First-principles data

crystal; symmetry; case; method; remark; result; expt.
orthorhombic GaB7N8; Imm2; pressure: 0.5 GPa; r²SCAN+D3(BJ); -; "longest distance from Ga to its first shell of neighbours 1.655 Å; change in volume -1.377 %"; -
trigonal HgZn3Se4; P3m1; -; PBE+D3; -; computed band gap 0.25 eV; -
tetragonal Li2ClI; P4mm; -; rev-vdW-DF2; without LO-TO splitting; highest zone-center phonon 323 cm-1; -
trigonal WMoS2Se2; P3m1; ε_biax = +1% in the (0001) plane; PET-OMat-S+D3(BJ) (machine-learned potential); -; "energy relative to the unstrained cell 2.778 meV/atom; mean in-plane stress, positive in tension 2.368 GPa"; -
Zr4Fe2In5; P2/m; -; DFT-PBE; -; largest spin moment on one atom 0.830 μB; -
rhombohedral TiSiC2; R3m; -; PET-OMAD-S (machine-learned potential); -; bulk modulus 180 GPa; -
orthorhombic elemental selenium; Pmc21; pressure: 4 GPa; DFT-PBE; doubtful: it includes the strain energy of another functional's geometry; enthalpy relative to the P3221 structure 82.90 meV/atom; -
cubic CsRbSnI6; F-43m; -; optB88-vdW; -; formation energy -1.44 eV/atom; -
NbW3S7Se; P3m1; +2% uniaxial strain along [1-100]; r²SCAN+rVV10; -; density of states within about 0.4 eV of the Fermi level 0.183 states/eV per atom; -
monoclinic Ge3Si3C; Cm; -; DFT-PBEsol; -; volume 18.0 Å³/atom; -
orthorhombic AgCuSn8; C222; -; DFT-PBE; -; density of states within about 0.2 eV of the Fermi level 0.444 states/eV per atom; -
cubic perovskite GeTiO3; -; -; DFT-PBEsol; -; formation energy -2.07 eV/atom; -
YIn2GaO6; R3; -2% uniaxial strain along [1-100]; DFT-PBE; -; "lattice constant c 14.63 Å; density 6.367 g/cm³; mean distance to the nearest neighbour 2.073 Å; shortest distance from Ga to its first shell of neighbours 1.967 Å; longest distance from Ga to its first shell of neighbours 2.158 Å; mean transverse strain 0.732 %"; -
CuAu-I GaAlAs2; -; under uniaxial strain of -3% in the [100] direction; DFT (LDA); -; volume 21.8 Å³/atom; -
hcp ruthenium metal; P63/mmc; ε_biax = +1% in the (0001) plane; optB88-vdW; without LO-TO splitting; highest zone-center phonon 254 cm-1; -
tetragonal PbCaHf2O6; I-42m; -; DFT-r2SCAN; doubtful; electron effective mass 0.45 m_e; -
cubic zirconium orthosilicate; F-43m; -; DFT-PBE; -; electron effective mass 0.67 m_e; -
trigonal ZnSiSb2; P3m1; -; SevenNet-0 (machine-learned potential); -; lowest optical phonon at the zone centre (negative if imaginary) 45.42 cm⁻¹; -
alpha-quartz SiO2; P3221; -1.5% biaxial strain in the (0001) plane; DFT-PBE; -; static dielectric constant 4.6; unstrained SiO2 (quartz, P3121): static permittivity 4.5 (approximate)
trigonal Ge3Si; P3m1; shear strain of +1.8% between the [1-100] and [0001] directions; GFN1-xTB (tight binding); without LO-TO splitting; highest zone-center phonon 326 cm-1; -
YSc4N5; I4/m; -2% biaxial strain in the (110) plane; DFT-PBEsol; -; volume 11.5 Å³/atom; -
cubic tin(IV) nitride; I-43d; -; DFT-r2SCAN; -; lowest optical phonon at the zone centre (negative if imaginary) 82.86 cm⁻¹; -
trigonal TiSnS4; P-3m1; -; HSEsol; -; computed band gap 0.97 eV; -
monoclinic RuCo2NiSi8; C2/m; pressure: 12 GPa; DFT-PBEsol; -; volume 12.5 Å³/atom; -
aluminium nitride; -; 2D form, uniaxially strained by -0.8% along a shortest lattice vector; DFT-PBEsol; -; "mean distance to the nearest neighbour 1.795 Å; height between the outermost atoms 0.000 Å; shortest distance from N to its first shell of neighbours 1.795 Å; longest distance from N to its first shell of neighbours 1.797 Å; transverse strain in the plane 0.376 %"; -
hcp Hf; P63/mmc; at 4.5 GPa; DFT (LDA); -; computed band gap 0.00 eV; Hf (P63/mmc) at ambient pressure: band gap 0 eV (a metal, no gap)
YScGa2N4; R-3m; -; DFT-PBEsol; -; "density 6.189 g/cm³; mean distance to the nearest neighbour 2.205 Å; lattice constant a 3.192 Å; lattice constant c 30.04 Å; mean distance from the Ga site to its 6 nearest neighbours 2.183 Å"; -
rhombohedral Ti2RuFeO6; R3; pressure: 4.5 GPa; DFT-PBEsol; -; "lattice constant a 4.745 Å; lattice constant c 14.47 Å; density 6.158 g/cm³; mean distance to the nearest neighbour 1.923 Å; shortest distance from Ti to its first shell of neighbours 1.918 Å; longest distance from Ti to its first shell of neighbours 2.047 Å"; -
RuNi2Cu; Cmmm; -; DFT-PBE; -; computed band gap 0.00 eV; -
rhombohedral TaNb2VN4; R3m; pressure: 3 GPa; PET-OMat-S (machine-learned potential); -; volume 10.4 Å³/atom; -
hexagonal Mo3HfS8; P-6m2; -; rev-vdW-DF2; -; computed band gap 0.00 eV; -
6H-carborundum; P63mc; P63mc configuration 2 prior to optimization; DFT-PBEsol; without LO-TO splitting; highest zone-center phonon 931 cm-1; SiC (3-layer polytype, F-43m): highest zone-centre phonon 795 cm⁻¹ (Raman)